Calculated properties

| formula | symmetry | system | method | remark | result | experiment |
|---|---|---|---|---|---|---|
| β-MoGe2 | - | shear strain of +3% between the [001] and [100] directions | HSE06 hybrid DFT | - | calculated E_gap 0.00 eV | unstrained MoGe2 (phase not stated): band gap = 0 eV (metallic, no gap) |
| In2GaAl3P6 | P31m | - | r2SCAN meta-GGA | - | atomic volume 22.1 Å^3/atom | - |
| YLuPAsO8 | I-4m2 | - | TASK | - | orientationally averaged effective hole mass (harmonic average) 3.578 mₑ | - |
| RbLiCd3O4 | Cm | uniaxial strain ∥ [010]: -0.5% | HSE06 hybrid DFT | - | atomic volume 15.6 Å^3/atom | - |
| W2CuPt | Pmmm | - | HSE06 hybrid DFT | - | atomic volume 14.5 Å^3/atom | - |
| Ta2MoSi6 | C222 | - | mBEEF | - | density of states within about 0.2 eV of the Fermi energy 0.288 states/eV per atom | - |
| La2Ru4ZnGe3 | P-4m2 | - | MACE-MPA-0 (machine-learned potential) | - | lowest q = 0 optical phonon frequency ν_opt (minus sign if imaginary) -28.34 1/cm | - |
| Tl2VF6 | Fm-3m | -0.8% uniaxial strain along [111] | MACE-MPA-0 (machine-learned potential) | - | total energy per atom referenced to zero strain 0.069 meV/atom; uniaxial tensile stress (negative in compression) -0.144 GPa | - |
| W4Nb3 | R-3m | - | HSE06 hybrid DFT | - | atomic volume 16.5 Å^3/atom | - |
| Ta3Mo | Fm-3m | - | PET-OMAD-S (machine-learned potential) | - | atomic volume 16.9 Å^3/atom | - |
| IrPdCuAl | F-43m | uniaxial strain ∥ [110]: +1% | r2SCAN meta-GGA | - | mass density 12.08 g/cm3; mean nearest-neighbour distance 2.581 Å; minimum distance from Cu to its nearest neighbors 2.583 Å; largest Cu–ligand distance in the first coordination shell 2.597 Å; mean transverse strain ε_trans -0.316 % | - |
| YScZn2 | Fm-3m | - | PET-OMat-S (machine-learned potential) | - | lowest q = 0 optical phonon frequency ν_opt (minus sign if imaginary) 98.55 1/cm | - |
| Ti3MoC2N2 | Cmmm | - | MACE-MPA-0 (machine-learned potential) | - | heat of formation -1.13 eV/atom | - |
| LiMgVO4 | Cmcm | - | SCAN | doubtful: it includes the strain energy of another functional's geometry | heat of formation -2.82 eV/atom | - |
| Sc2HfN2 | Immm | - | HSE06 hybrid DFT | - | atomic volume 13.9 Å^3/atom | - |
| Cs2AgAuTe2 | P-6m2 | uniaxial strain ∥ [0001]: -1% | r2SCAN meta-GGA | - | lowest q = 0 optical phonon frequency ν_opt (minus sign if imaginary) 31.69 1/cm | - |
| AgCuBi | I4mm | - | PET-OMAD-S (machine-learned potential) | - | B0 84 GPa | - |
| Be2Zn2TeS3 | Pm | - | DFT (PBEsol) | - | electron effective mass 0.32 mₑ | - |
| Ga2AlNP2 | P3m1 | (0001) plane strained biaxially by +2% | r2SCAN meta-GGA | - | atomic volume 17.7 Å^3/atom | - |
| W2TaMo3 | P2/m | - | EAM (force field) | - | B0 271 GPa | - |
| Rb2ZnBr4 | I4/mmm | - | r2SCAN meta-GGA | without LO-TO splitting | maximum zone-center phonon frequency (no LO-TO splitting) 149 1/cm | - |
| CoPdCu2N | P4/mmm | (001) plane strained biaxially by -4.5% | DFT (PBEsol) | - | density of states within about 0.2 eV of the Fermi energy 0.680 states/eV per atom; spin polarisation of the electronic states near the Fermi level -63.66 %; largest local magnetic moment (spin contribution) 1.297 μB; average in-plane stress (σxx + σyy)/2 (tensile > 0) -18.88 GPa | - |
| V2PtGa | P4/mmm | - | MS-PBEl | - | atomic volume 13.9 Å^3/atom | - |
| NaIrTe2 | P63/mmc | +1.5% biaxial strain in the (0001) plane, other dimensions held | PET-OMat-S (machine-learned potential) | - | total energy per atom referenced to zero strain 5.486 meV/atom; average in-plane stress (σxx + σyy)/2 (tensile > 0) 2.154 GPa | - |
| A15 Nb3Ir | - | (001) plane strained biaxially by +1% | AM05 | - | atomic volume 17.1 Å^3/atom | unstrained Nb3Ir (Pm-3n): volume = 16.92 Å³/atom (diffraction) |
| Hf2ZrCN2 | P3m1 | - | HSE12s | - | density of states within about 0.2 eV of the Fermi energy 0.223 states/eV per atom | - |
| MgHg2ZnTe4 | P-4m2 | - | r2SCAN meta-GGA | - | lowest q = 0 optical phonon frequency ν_opt (minus sign if imaginary) 22.91 1/cm | - |
| SnZnS2 | R-3m | - | HSE06 hybrid DFT | - | lowest q = 0 optical phonon frequency ν_opt (minus sign if imaginary) -91.18 1/cm | - |
| Zr3Ta3SiAs2 | P-62m | - | HSE06 hybrid DFT | doubtful: it includes the strain energy of another functional's geometry | heat of formation -0.82 eV/atom | - |
| LiZrPtGa | F-43m | - | DFT (PBEsol) | without LO-TO splitting | maximum zone-center phonon frequency (no LO-TO splitting) 389 1/cm | - |
| wurtzite ZnO | - | shear strain of +1.5% between the [1-100] and [11-20] directions | DFT (PBEsol) | - | lowest q = 0 optical phonon frequency ν_opt (minus sign if imaginary) 87.69 1/cm | - |
| CoPt8 | I4/mmm | - | SevenNet-0 (machine-learned potential) | - | lowest q = 0 optical phonon frequency ν_opt (minus sign if imaginary) 48.33 1/cm | - |